Computed values

* wurtzite ZnS (P6₃mc): optB88-vdW cell volume per atom 20.5 Å³/atom; vs observed: volume 19.81 Å³/atom (diffraction)
* chalcopyrite MgSiN₂ (I-42d): r²SCAN cell volume per atom 10.6 Å³/atom
* Nb2IrCo3 (R-3m): HSE cell volume per atom 13.2 Å³/atom
* K₂CdSiS₄ (C2): HSE cell volume per atom 26.8 Å³/atom
* silver hafnium vanadium oxide AgHfVO₅ (C2/c): HSE cell volume per atom 14.5 Å³/atom
* SrAg₂SiS₄ (I222): r²SCAN cell volume per atom 22.0 Å³/atom
* beryllium cadmium selenide BeCd₄Se₅ (I-4), under an applied pressure of 2 GPa: r²SCAN cell volume per atom 25.1 Å³/atom
* alpha-AuTi₃ (Pm-3m): GGA-PBEsol cell volume per atom 16.2 Å³/atom; vs observed: volume 17.83 Å³/atom (diffraction)
* Ni₂Au intermetallic (I4/mmm): GGA-PBEsol cell volume per atom 12.7 Å³/atom
* Cd₂Si₂P₃Bi (C2): GGA-PBEsol cell volume per atom 23.4 Å³/atom
* Rb₂ScO₆Cl (Fm-3m): MACE-MPA-0 (machine-learned potential) cell volume per atom 12.8 Å³/atom
* ordered In₂Sb₀.₅As₂.₅ (Imm2): SevenNet-l3i5 (machine-learned potential) cell volume per atom 30.6 Å³/atom
* Sc2GeN (P63/mmc): r²SCAN cell volume per atom 15.3 Å³/atom
* AgPN₂ (I-42d): PET-OMAD-S (machine-learned potential) cell volume per atom 10.9 Å³/atom
* ordered Zr₀.₂₅Ti₀.₇₅S₂ (R-3m): WC cell volume per atom 19.7 Å³/atom
* Hg₄ZnSTe₄ (Cm): MACE-MPA-0 (machine-learned potential) cell volume per atom 33.3 Å³/atom
* lithium aluminum selenide LiAlSe₂ (R-3m): GGA-PBEsol cell volume per atom 18.4 Å³/atom
* yttrium scandium aluminum silicide YSc₃Al₄Si₄ (Cm): SevenNet-0 (machine-learned potential) cell volume per atom 18.1 Å³/atom
* ScLiO2 (P63/mmc): r2SCAN+D3(BJ)-ATM cell volume per atom 12.4 Å³/atom
* Ca4Sn2Se5S (C2): r²SCAN cell volume per atom 26.3 Å³/atom
* tin oxide Sn₃O₄ (P2₁/c), +1.2% biaxial strain parallel to (100): r2SCAN+rVV10 cell volume per atom 16.4 Å³/atom
* Ba₄CoCuAg₂N₂ (I4/mmm): r²SCAN cell volume per atom 24.3 Å³/atom
* Cd3HgSTe3 (Pm), at 3 GPa: r²SCAN cell volume per atom 30.8 Å³/atom
* lead bromide PbBr₂ (P4₂/mnm): SevenNet-0 (machine-learned potential) cell volume per atom 40.1 Å³/atom; vs observed: PbBr2 (Pnma): volume 30.34 Å³/atom (diffraction)
* MgHfIrIn (F-43m): GGA-PBEsol cell volume per atom 17.9 Å³/atom
* ScSb₂Se₃SBr (Cm): r²SCAN cell volume per atom 26.9 Å³/atom
* H₂As₂ZrO₆ (P-3m1): HSE06+D3 cell volume per atom 14.0 Å³/atom
* TaNbMo8 (Cmmm): BEEF-vdW cell volume per atom 16.3 Å³/atom
* Cd₅ZnS₅Te (Cm): r²SCAN cell volume per atom 23.5 Å³/atom
* MgCo₂Al₃ intermetallic (P4/mmm): MACE-MPA-0 (machine-learned potential) cell volume per atom 13.8 Å³/atom
* WMo₂S₄Te₂ (Cm): rVV10 cell volume per atom 21.2 Å³/atom
* AuC2N3 (Cmcm): PET-OMAD-S+D3(BJ) (machine-learned potential) cell volume per atom 13.0 Å³/atom